Computed values

Within TPSSh, La2AlGaO6 [No. 148] (remark: doubtful: it includes the strain energy of another functional's geometry) is found to have a mixing energy relative to LaAlO3 and LaGaO3 in the R-3c structure of 3.823 meV/atom.

Cu3GeS4 [No. 121] was studied in r²SCAN, where its V/N equals 18.0 Å3/atom. Experimentally, Cu3GeS4 (C2/c) has a volume of 28.57 Å³/atom (296 K, diffraction).